1. V₂MoO₈ (Pmmn): r²SCAN+rVV10 calculated density 3.81 g/cm^3, energy relative to competing phases 30 meV atom⁻¹, cohesive energy 5.84 eV per atom
2. CsFeO₂ (I4̄2d): the learned potential PET-OMATPES, at its own relaxed structure and not DFT's mean atomic volume of the MLFF-optimized structure 18.68 Å3/atom, MLIP formation energy (MLIP-relaxed structures) -1.671 eV per atom, ΔE_MLIP vs. competing phases (all phases MLIP-relaxed) -112 meV atom⁻¹
3. InOF (Cmmm): r²SCAN V/N 14 Å3/atom; vs observed: InOF (Fddd): volume 12.48 Å³/atom (diffraction)
4. KMn₂ScS₄ (P3̄m1): r²SCAN, by a search for non-collinear orders total magnetic moment allowing for noncollinear order 0.00 μB per formula unit